* corundum-type O<sub>3</sub>Ti<sub>2</sub>, (10-10) in-plane biaxial strain of +0.5%: DFT (LDA) volume 10.0 Å³/atom [measured: unstrained O3Ti2 (R-3c): volume = 10.44 Å³/atom (diffraction)]
* rhombohedral Al<sub>2</sub>Ga<sub>3</sub>N<sub>7</sub>Y<sub>2</sub> (R3m, rhombohedral): PET-OMAD-S+D3(BJ) (machine-learned potential) bulk modulus 210 GPa
* cubic CaHf<sub>2</sub>O<sub>6</sub>Sr (Fm-3m, cubic): SevenNet-l3i5 (machine-learned potential) formation energy -3.31 eV/atom
* rhombohedral Ga<sub>4</sub>InP<sub>2</sub>Sb<sub>3</sub> (R3m, rhombohedral): PET-OMat-S (machine-learned potential) volume 27.4 Å³/atom